Computed values

HSE06 hybrid DFT gives BaCuIn<sub>3</sub> [No. 119] an electronic density of states near the Fermi level (within about 0.2 eV) of 0.367 states/eV per atom.
r2SCAN meta-GGA predicts that GeTiN<sub>2</sub>O [No. 107] has an atomic volume of 14 A^3/atom.
r2SCAN meta-GGA gives Na2LiInI4 [I4/mmm] a hole effective mass (harmonic mean over directions) of 0.249 m_0.
r2SCAN meta-GGA gives BaAuBSe<sub>3</sub> [No. 12] (at 6 GPa) an atomic volume of 23 A^3/atom.
DFT (PBEsol) predicts that magnesium boronitride (Mg<sub>3</sub>BN<sub>3</sub>) [No. 123] (+2% uniaxial strain along [001]) (remark: without LO-TO splitting) has a highest-frequency Γ mode without LO–TO splitting of 1727 cm^-1.
DFT (PBEsol) predicts that lanthanum lutetium oxide (LaLuO<sub>3</sub>) [No. 148] has an atomic volume of 15 A^3/atom.
HSE06 hybrid DFT predicts that AgTlI<sub>2</sub> [No. 140] (at 3 GPa) has a calculated smallest direct gap of 1.798 eV.
HSE06 hybrid DFT gives NiGeO<sub>3</sub> [No. 148] (remark: without LO-TO splitting) a highest-frequency Γ mode without LO–TO splitting of 718 cm^-1.
HSE06 hybrid DFT gives TaNbAsP [No. 25] a Debye temperature from elastic constants of 452.0 K.
rVV10 predicts that hexagonal lanthanum sesquioxide (+0.8% biaxial strain in the (10-10) plane) has an atomic volume of 17 A^3/atom. In experiments on unstrained La2O3 (Ia-3), the volume is 18.62 Å³/atom (diffraction).
r2SCAN50 predicts that cadmium diarsenide (CdAs<sub>2</sub>) [No. 98] (-0.8% uniaxial strain along [001]) has a calculated bandgap of 3.2 eV. As measured, unstrained CdAs2 (I4122) has a band gap of 1.0 eV (298 K).
HSE06 hybrid DFT gives Sc<sub>2</sub>PBi [No. 194] (at 0.5 GPa) an atomic volume of 22 A^3/atom.